Simulation summary

NaLaOSe (R3m, rhombohedral), I atom occupying a Se lattice site, 1/13 substitution; DFT (PBE); cell parameter a 4.014 Å; c-axis lattice parameter 20.03 Å; mean distance between the dopant and its 6 nearest neighbours 3.336 Å; relative change in volume per atom 2.936 %
Ga3P3H2 (R3m, rhombohedral), 2D slab, 1 ML; optB88-vdW (remark: doubtful: it includes the strain energy of another functional's geometry); ΔHf -0.19 eV/atom
Ni3Sn4 (C2/m); DFT (PBE); cell parameter a 12.31 Å; cell length b 4.101 Å; c-axis lattice parameter 5.271 Å; mass density 8.415 g/cm^3; mean NN distance 2.612 Å; lattice parameter β (conventional cell) 105.1 deg [experimental value: a = 12.214, b = 4.06, c = 5.219 Å (diffraction, on the paper's own axes), density = 8.65 g/cm³ (298 K)]
CaPbGe (F-43m, cubic); r2SCAN meta-GGA; theoretical VBM–CBM gap 0.00 eV
HfOs2 (P63/mmc), Ta substituting for Hf, 1 in 12; DFT (PBE); cell parameter a 5.202 Å; c-axis lattice parameter 8.559 Å; mean distance between the dopant and its 16 nearest neighbours 3.070 Å; relative change in volume per atom -0.390 %
SiGe3O8 (P3); DFT (PBE); mass density 2.921 g/cm^3; cell parameter a 5.172 Å; average distance from Si to its 4 nearest neighbors 1.641 Å
SnGe7 (Cm, monoclinic), Si atom occupying a Ge lattice site (site 7 of 7), 1/28 substitution; HSE06 hybrid DFT; theoretical energy separation between the highest filled and lowest empty states 0.108 eV
Na3OCl (Pm-3m, cubic), neutral O-site vacancy, 35-atom supercell, elemental reference states; DFT-LDA; ΔEf 5.42 eV
selenium (Se) (P3_121, trigonal); PBE+D3(BJ); cell parameter a 4.067 Å; c-axis lattice parameter 5.131 Å [experimental value: a = 4.364, c = 4.959 Å (hexagonal, 299 K, X-ray diffraction)]
(11-20)-oriented Ni2PAs surface (P-6m2, hexagonal), 5.2 Å slab; DFT-LDA; E_surf 1.51 J m-2
CaPd2As2 (I4/mmm), (100) surface, 4.3 Å film; r2SCAN+rVV10 (remark: doubtful); near-Fermi-level density of states (DOS, window half-width ≈ 0.2 eV) 0.403 states/eV per atom
Sb2STe2 (C2/m, monoclinic), 2D slab, 1 ML; PET-MAD-S 1.6 (machine-learned potential) (remark: doubtful: it includes the strain energy of another functional's geometry); ΔHf -0.15 eV/atom